DFT results

compound, space group, system, functional, remark, calculated energy band gap [eV], measured
rhombohedral Al4Pd2Mn, #166, -, HSE06, -, 0.0, -
BaSb3, P21/c, at 8 GPa, HSE06, -, 0.0, -
RbLiGeF6, P312, -, evGW@r2SCAN, -, 12.5, -
tetragonal GaIn3As3P, #123, -, r2SCAN, -, 0.0, -
monoclinic CdAg2SiSeTe3, #8, "Cm configuration, 50% heteroatomic pairs", r2SCAN, -, 0.6, -
monoclinic NiCr5Te8, #10, -1.5% isotropic strain within the (001) plane, HSE06, doubtful, 0.0, -
hexagonal ordered GaTe0.5Se0.5, #186, -, r2SCAN0, -, 2.1, "GaTe0.5Se0.5 (alloy, monoclinic, C2/m): band gap = 1.8 eV (nanostructure, photoluminescence)"
tetragonal Al8Au, #139, +0.75% isotropic strain within the (100) plane, WC, -, 0.0, -
hexagonal PtPd5, #189, -, LDA, -, 0.0, -
orthorhombic C4H3F2N, #61, under 3 GPa, GW (G₀W₀@r2SCAN), -, 5.8, -
orthorhombic Nb6TaZr, #38, -, PBEsol+DMFT, -, 0.0, -
tetragonal ZnRu2W, #123, -, PBEsol+SOC, -, 0.0, -